Computed values

TM predicts that YTaSbO (P4/nmm, no. 129) has a formation energy of -1.71 eV/atom.
r2SCAN+SOC predicts that ordered AlP₀.₇₅Sb₀.₂₅ (I-42m, no. 121) (remark: doubtful: it includes the strain energy of another functional's geometry) has a formation energy of -0.58 eV/atom.
AM05 gives LuScSi₂O₇ (C2, no. 5) (remark: doubtful: it includes the strain energy of another functional's geometry) a formation energy of -3.32 eV/atom.
r2SCAN predicts that CdPb₅Se₃Te₃ (P3m1, no. 156) has a formation energy of -0.46 eV/atom.
r2SCAN predicts that YAgTe₂ (P-3m1, no. 164) has a formation energy of -1.09 eV/atom.
r2SCAN predicts that Ge₆S₅Se (C2/m, no. 12) has a formation energy of -0.15 eV/atom.
r2SCAN predicts that Mn₂Fe₄AlSn₅ (Immm, no. 71) has a formation energy of 0.01 eV/atom.
rVV10 predicts that TaVCSe₂ (P3m1, no. 156) has a formation energy of -0.66 eV/atom.
MACE-MPA-0 (machine-learned potential) gives TiNb2Co6Ga3 (Immm) a formation energy of -0.38 eV/atom.
LDA gives Pt6CuSb (Fm-3m) a formation energy of -0.15 eV/atom.
RPA@r2SCAN gives CaBi2TiO6 (R3) a formation energy of -2.28 eV/atom.
r2SCAN+D3(BJ) predicts that In3AlSe6 (Cm) has a formation energy of -0.74 eV/atom.
r2SCAN gives ordered Hg₀.₂₅Cd₀.₇₅Te (I-42m, no. 121) a formation energy of -0.47 eV/atom.
SOGGA gives Re₃SnS₆Se₂ (P3m1, no. 156) (remark: doubtful: it includes the strain energy of another functional's geometry) a formation energy of -0.19 eV/atom.
RPA@r2SCAN predicts that GaAl3N2Sb2 (Cmm2) has a formation energy of -0.38 eV/atom.
PBEsol predicts that SiSe₂ (I-42d, no. 122) has a formation energy of -0.41 eV/atom. As measured, SiSe2 (Ibam) has a formation enthalpy of -180 kJ/mol (298 K, thermochemical tables).
r2SCAN gives AuZnGe (F-43m, no. 216) a formation energy of -0.06 eV/atom.
OFR2 gives W₈Pd (I4/mmm, no. 139) a formation energy of 0.17 eV/atom.
r2SCAN predicts that ordered In₀.₅Al₀.₅As₀.₂₅P₀.₇₅ (P3m1, no. 156) has a formation energy of -0.50 eV/atom.
MACE-MPA-0 (machine-learned potential) predicts that Ti₂AlRh (P4/mmm, no. 123) (remark: doubtful: it relaxed to a cell whose proportions differ from the given one's by over 8%) has a formation energy of -0.58 eV/atom.
PBEsol predicts that tetragonal SiS₂ (I-42d, no. 122) has a formation energy of -0.67 eV/atom. Experimentally, SiS2 (Ibam) has a formation enthalpy of -250.6 kJ/mol (298 K).
r2SCAN predicts that CoP2O6 (P-31m) (remark: not the ground state) has a formation energy of -1.93 eV/atom.
r2SCAN+D3(BJ) predicts that Na₂PbBr₄ (Cmmm, no. 65) has a formation energy of -1.65 eV/atom.
MACE-MPA-0 (machine-learned potential) gives AgNi2Co3 (P4/mmm) a formation energy of 0.20 eV/atom.